Formula; Symmetry; Method; Incompressibility [GPa]; experiment
Nb2SnBa3O9; P4/mmm; MACE-MPA-0 (machine-learned potential); 130; -
Al3As2Sb; P3m1; DFT (r2SCAN); 67; -
Al4NiRu2Mn; Cmmm; SevenNet-l3i5 (machine-learned potential); 164; -
Ga3As2Sb; I-4m2; PBE+D3; 58; -
NbAs; I41md; DFT (r2SCAN); 171; bulk modulus = 180 GPa (tetragonal, high-pressure XRD)
ordered Ge0.5Si0.5S2; I-4; MACE-MPA-0+D3(BJ) (machine-learned potential); 32; -
Fe3MnPt3Ni5; Pmmm; MACE-MPA-0 (machine-learned potential); 205; -
V2Sr3O8; R-3m; DFT (PBEsol); 90; -